{"formula": "cubic gadolinium mononitride", "sg": "#225", "experiment": "volume = 15.62 Å³/atom (diffraction)", "xc": "vdW-DF2", "volume per atom [Å³ per atom]": 16.5}
{"formula": "wadeite-type potassium tetrasilicate", "experiment": "K2Si4O9 (phase not stated): formation enthalpy = -4315.8 kJ/mol, or -2.982 eV/atom (298 K)", "xc": "PBE", "formation energy per atom [eV/atom]": -2.60}
{"formula": "CsCl-type YRh", "experiment": "volume = 19.77 Å³/atom (diffraction)", "xc": "r2SCANh", "volume per atom [Å³ per atom]": 19.9}
{"formula": "orthorhombic heptachromium tricarbide", "experiment": "volume = 9.63 Å³/atom (diffraction)", "xc": "vdW-DF-cx", "volume per atom [Å³ per atom]": 9.2}
{"formula": "rutile stannic oxide", "case": "using the r²SCAN-relaxed structure", "experiment": "band gap = 3.6 eV (300 K, optical)", "xc": "PBE0", "calculated Eg [eV]": 3.55}
{"formula": "fcc metallic lead", "experiment": "a = 4.949 Å (293 K)", "xc": "LDA", "unit-cell parameter a [Å]": 4.882}
{"formula": "orthorhombic Pb2(VO)3(SeO3)5", "sg": "#62", "xc": "RPBE", "remark": "it relaxed far from the starting structure", "V spin magnetic moment ms [Bohr magnetons]": 0.67}
{"formula": "α-bismuth orthotantalate", "experiment": "BiTaO4 (phase not stated): static permittivity = 43.5 (ceramic, at microwave frequency)", "xc": "revPBE", "static k value": 49.9}
{"formula": "Heusler Ru2TiSn", "xc": "optB86b-vdW", "unit-cell parameter a [Å]": 6.254}
{"formula": "trigonal CaZn2N2", "sg": "#164", "experiment": "a = 3.464, c = 6.01 Å (powder X-ray diffraction)", "xc": "r2SCAN", "unit-cell parameter a [Å]": 3.440, "cell parameter along the c axis [Å]": 5.977}
{"formula": "monoclinic NbPt3", "sg": "#11", "xc": "rev-vdW-DF2", "formation energy per atom [eV/atom]": -0.69}
{"formula": "rhombohedral lanthanum aluminum oxide", "experiment": "C11 = 337 GPa (Brillouin scattering and ultrasound), C12 = 151 GPa (Brillouin scattering and ultrasound), C13 = 93 GPa (Brillouin scattering and ultrasound)", "xc": "r2SCAN+D3", "G (polycrystalline average) [GPa]": 114, "aggregate Young's modulus [GPa]": 288, "isotropic Poisson ratio ν": 0.266, "single-crystal elastic constant C11 [GPa]": 362, "single-crystal elastic constant C12 [GPa]": 140, "single-crystal elastic constant C13 [GPa]": 106}
{"formula": "rock-salt vanadium(II) oxide", "sg": "#225", "xc": "LAK", "remark": "in its own antiferromagnetic order", "net magnetization [μ_B/atom]": 0.00}
{"formula": "double perovskite caesium sodium bismuth chloride", "case": "r2SCAN+rVV10 optimized structure", "xc": "PBEsol-1/2", "calculated Eg^dir [eV]": 5.33}
{"formula": "HoPO4", "sg": "I41/amd", "xc": "r2SCAN+rVV10", "remark": "the highest polar mode's", "νTO(Γ) [cm⁻¹]": 1066}
{"formula": "perovskite RbMnF3", "sg": "Pm-3m", "xc": "PBEsol", "Mn spin magnetic moment ms [Bohr magnetons]": 4.09}
{"formula": "rhodochrosite (manganese(II) carbonate)", "xc": "HSE06+D3", "remark": "D3 may have made this false", "calculated Eg [eV]": 5.38}
{"formula": "CdI2-type manganese diiodide", "xc": "PBEsol", "volume per atom [Å³ per atom]": 32.6}
{"formula": "spinel MnFe2O4", "sg": "Fd-3m", "experiment": "formation enthalpy = -293.5 kcal/mol (spinel, 298 K, galvanic cell EMF)", "xc": "PET-OMATPES (a learned potential that was trained on r2SCAN), at its own relaxed structure and not DFT's", "formation energy per atom [eV/atom]": -1.68}
{"formula": "orthorhombic BaSn2S5", "sg": "#56", "xc": "r2SCAN, corrected for spin-orbit coupling", "calculated Eg^dir [eV]": 2.08}
{"formula": "rhombohedral dipotassium magnesium dicarbonate", "sg": "#166", "xc": "BLYP", "calculated Eg^dir [eV]": 4.12}
{"formula": "Cs2HfF6", "sg": "P-3m1", "xc": "PBE0", "calculated Eg^dir [eV]": 10.15}
{"formula": "diamond (carbon)", "experiment": "a = 3.566 Å (cubic diamond, X-ray diffraction)", "xc": "RPBE", "unit-cell parameter a [Å]": 3.589}
{"formula": "monoclinic Rb5Li6B11O22", "sg": "#5", "xc": "HSE06", "unit-cell parameter a [Å]": 11.722, "b lattice parameter [Å]": 7.106, "cell parameter along the c axis [Å]": 13.898, "angle β between lattice vectors a and c [degrees]": 107.77}